Calculated properties

rev-vdW-DF2 predicts that In2CuLiF8 (space group C2/m) has a heat of formation of -2.29 eV per atom.
DFT-r2SCAN predicts that Sn2Te3Se (space group Cm) (remark: doubtful: it includes the strain energy of another functional's geometry) has a heat of formation of -0.15 eV per atom.
PET-OMAD-S (machine-learned potential) predicts that rock-salt ScS (space group Fm-3m) has a heat of formation of -2.03 eV per atom. In the lab, ScS (Fm-3m) shows a formation enthalpy of -413 kJ/mol, or -2.14 eV/atom (NaCl type, 298 K).
DFT-r2SCAN gives Si3C2Sn (space group Cmc2_1) a heat of formation of 0.35 eV per atom.
PET-OMAD-S+D3(BJ) (machine-learned potential) gives ZrHf2S4Se2 (space group C2/m) a heat of formation of -1.57 eV per atom.
PBE+D3(BJ) predicts that Ca2N (space group R-3m) (remark: doubtful: it includes the strain energy of another functional's geometry) has a heat of formation of -0.85 eV per atom.
DFT (LDA) predicts that W2MoTa2HfC6 (space group Pm) (remark: doubtful: it includes the strain energy of another functional's geometry) has a heat of formation of -0.34 eV per atom.
optB88-vdW predicts that a two-dimensional (2D) nanosheet of PtTaAs2Br2 (space group Pm) (1-layer) (remark: doubtful: it includes the strain energy of another functional's geometry) has a heat of formation of -0.35 eV per atom.
DFT (LDA) predicts that monoclinic Cu2GeS3 (remark: doubtful: it includes the strain energy of another functional's geometry) has a heat of formation of -0.44 eV per atom. Measurements on it find a formation enthalpy of -214 kJ/mol (by electromotive force measurements).
vdW-DF-cx predicts that α-Si3N4 (remark: doubtful: it includes the strain energy of another functional's geometry) has a heat of formation of -1.31 eV per atom. In experiments on Si3N4 (P31c), the formation enthalpy is -828.7 kJ/mol, or -1.227 eV/atom (powder, 298.15 K, fluorine combustion calorimetry).
r2SCAN+rVV10 predicts that a two-dimensional (2D) nanosheet of SnHfS2Se2 (space group P2/m) (1-layer) (remark: doubtful: it includes the strain energy of another functional's geometry) has a heat of formation of -1.01 eV per atom.
DFT-PBE gives orthorhombic Cu2GeSe3 (remark: doubtful: it includes the strain energy of another functional's geometry) a heat of formation of -0.24 eV per atom. In the lab, it shows a formation enthalpy of -173.9 kJ/mol (298 K, EMF).
PBE+D3(BJ) predicts that SnCs2F6 (space group P-3m1) (remark: doubtful: it includes the strain energy of another functional's geometry) has a heat of formation of -2.91 eV per atom.
DFT-PBE predicts that beta-AlPt has a heat of formation of -0.91 eV per atom. In the lab, AlPt (P213) shows a formation enthalpy of -47.95 kcal/mol, or -1.04 eV/atom (298 K).
PET-OMat-S (machine-learned potential) predicts that Mo2Re (space group Fmmm) has a heat of formation of 0.07 eV per atom.
DFT-r2SCAN gives Al2Ga2In4Sb3As5 (space group Cm) (remark: doubtful: it includes the strain energy of another functional's geometry) a heat of formation of -0.34 eV per atom.
MACE-MPA-0 (machine-learned potential) gives Zn5CdO6 (space group R3) a heat of formation of -1.49 eV per atom.
DFT-PBE gives Hf2SrBaO6 (space group Cmmm) (remark: doubtful) a heat of formation of -3.38 eV per atom.
PET-OMat-S (machine-learned potential) gives RuAg (space group P-6m2) a heat of formation of 0.57 eV per atom.
DFT-PBEsol gives MgZnF4 (space group I41md) a heat of formation of -2.91 eV per atom.
DFT (LDA) gives GeBiSbTe4 (space group C2/m) (remark: doubtful: it includes the strain energy of another functional's geometry) a heat of formation of 0.00 eV per atom.
DFT-r2SCAN gives cristobalite-type GeO2 (space group P4_12_12) a heat of formation of -1.75 eV per atom. Experimentally, GeO2 (phase not stated) has a formation enthalpy of -580 kJ/mol (298 K).
DFT-PBEsol predicts that Co4SiGe3 (space group Im-3m) has a heat of formation of -0.19 eV per atom.
DFT-r2SCAN predicts that CuLaSbO (space group P4/nmm) (remark: doubtful: it includes the strain energy of another functional's geometry) has a heat of formation of -1.87 eV per atom.